HSEsol predicts that monoclinic Al2O4Sr has a net magnetic moment of 0.0 μB/atom.

phonons at Γ and the response to a field (r²SCAN+rVV10) predicts that Cd2SiS4 (I-42m) has a static permittivity, as AMSET was given it of 8.6 and a polar phonon's effective energy of 26 meV.

r2SCAN meta-GGA gives monoclinic SbSc3Se2 (No. 15) a width of the hyperbolic range of photon energy of 0.00 eV, a chroma C* of 4, a lightness L* of 61, a redness a* of -2, a yellowness b* of -4 and a least plasma energy over polarisations of 3.30 eV.

r2SCAN meta-GGA predicts that monoclinic Hf2N4Zr3 (No. 12) has a density of 9.58 g/cm³, an energy above competing phases of 30 meV/atom, a cohesive energy of 7.18 eV/atom and a states at Fermi level of 0.44 per eV per atom.

r²SCAN0 gives cubic pyrochlore Ge2O7Sc2 a static dielectric constant of 25.

Eliashberg theory (on r²SCAN's linear response, with PBEsol's spin-orbit correction) predicts that Sr3BiO (Pm-3m) has a product of λ and the phonons' mean square energy in r2SCAN, with any correction for spin-orbit coupling of 99 meV² and a logarithmic mean energy of the phonons that couple in r2SCAN, with any correction for spin-orbit coupling of 10.4 meV.

r2SCAN meta-GGA gives cubic CsO6W2 (No. 227) a density of 7.19 g/cm³, an energy above competing phases of 28 meV/atom, a cohesive energy of 6.09 eV/atom and a states at Fermi level of 0.49 per eV per atom.

r²SCANh gives two-layer pseudowollastonite (CaO3Si) (No. 15) a volume of 13 Å³/atom. Experiment gives CaO3Si (C2/c) a volume of 13.27 Å³/atom (diffraction).

Boltzmann equation in r²SCAN+U, with Sr's mass set to 24.3 predicts that SrV2O5 (Pmmn) (temperature: 300, mass of: Sr, mass: 24.3) (remark: without scattering by spins) has a lattice thermal conductivity along b at 300 K by the Boltzmann equation in r2SCAN+U, with one element's mass changed of 8.76 W/(m K) and a lattice thermal conductivity along c at 300 K by the Boltzmann equation in r2SCAN+U, with one element's mass changed of 4.87 W/(m K).

r2SCAN meta-GGA predicts that tetragonal Ac2O2Zn (No. 139) has a net magnetic moment of 0.0 μB/atom.

r2SCAN meta-GGA gives orthorhombic Ca3GdTe4 (No. 47) a density of 5.17 g/cm³, an energy above competing phases of 34 meV/atom, a cohesive energy of 4.23 eV/atom and a states at Fermi level of 0.37 per eV per atom.

r²SCAN+rVV10 gives rhombohedral Au3Cs3P2 (No. 166) a density of 6.99 g/cm³, an energy above competing phases of -64 meV/atom and a cohesive energy of 3.21 eV/atom.

r2SCAN meta-GGA predicts that RbLa2CuS4 (Cmcm) has a lattice thermal conductivity along a at 300 K by the Boltzmann equation in r2SCAN of 2.15 W/(m K), a lattice thermal conductivity along b at 300 K by the Boltzmann equation in r2SCAN of 1.34 W/(m K), a lattice thermal conductivity along c at 300 K by the Boltzmann equation in r2SCAN of 1.60 W/(m K), a free path beyond which half of the heat is carried at 300 K by the Boltzmann equation in r2SCAN of 32.1 nm, a mean lattice thermal conductivity with one isotope of each element at 300 K by the Boltzmann equation in r2SCAN of 1.70 W/(m K) and a share of the heat-carrying phonons' scattering that is by four-phonon collisions at 300 K by the Boltzmann equation in r2SCAN of 16.0 %.

r2SCAN meta-GGA gives Li2AuGa (F-43m) a formation energy of -0.5 eV/atom.

r2SCAN meta-GGA predicts that tetragonal Mo5W4 (No. 139) has a density of 14.24 g/cm³, an energy above competing phases of 10 meV/atom, a cohesive energy of 6.67 eV/atom and a states at Fermi level of 0.44 per eV per atom.

r²SCAN+rVV10 predicts that rhombohedral Al3FeHo2 (No. 166) has a ratio of the second-greatest to the greatest of the three principal plasma energies of 0.90, a share of sunlight that a flat surface absorbs of 42 %, a transmittance of daylight through a film 10 nm thick of 25 %, a plasmonic quality −ε1/ε2 at 633 nm of 0.06, a reflectance at 633 nm of 54 % and a contrast of the reflectance between polarisations at 633 nm of 0 points.